Simulation summary

AM05 predicts that FePd in R-3m, rhombohedral has a net spin moment of 1.6 μB/atom. In experiments on FePd (alloy, Fm-3m), the saturation moment per atom is 1.685 μB (magnetic induction). rSCAN predicts that orthorhombic Mn2 O8 S1 Se1 in #38 has a net spin moment of 0.8 μB/atom. WC predicts that Ba<sub>2</sub>TiVO<sub>6</sub> in P4/mmm, tetragonal (remark: doubtful: the smearing may have much effect on the result) has a net spin moment of 0.1 μB/atom. WC gives the TiAu<sub>2</sub> (0 0 1) surface in I4/mmm, tetragonal (16.9 Å film) a net spin moment of 0.1 μB/atom. optB86b-vdW gives FeCo<sub>2</sub>NiB<sub>2</sub> in Fmm2, orthorhombic a net spin moment of 0.6 μB/atom. PBEsol gives RhCo in R-3m, rhombohedral a net spin moment of 0.9 μB/atom. optB88-vdW predicts that LaCrGe<sub>3</sub> in P6<sub>3</sub>/mmc, hexagonal has a net spin moment of 0.2 μB/atom. Experimentally, it has a saturation moment per atom of 0.25 μB (hexagonal). PBEsol gives a film, in (100) orientation, of RuCoGeSi (about 14 Å thick (on the ordered crystal's own axes), with Pb for the outermost Ge) a net spin moment of 0.1 μB/atom. PBE gives a film, in (0001) orientation, of CrSn<sub>2</sub> (about 10 Å thick, with Mo for the outermost Cr) a net spin moment of 0.5 μB/atom. PBE+U predicts that the CrF<sub>2</sub> (0 1 0) surface in P2<sub>1</sub>/c, monoclinic (6.9 Å film) has a net spin moment of 1.3 μB/atom. PBEsol gives a film, in (001) orientation, of PtNi<sub>2</sub> (about 12 Å thick ({110} on the underlying cubic axes), with Cu for the outermost Ni) a net spin moment of 0.4 μB/atom. optB88-vdW predicts that the (100) surface of CoPd in Pmmn (5.3 Å film) has a net spin moment of 1.1 μB/atom.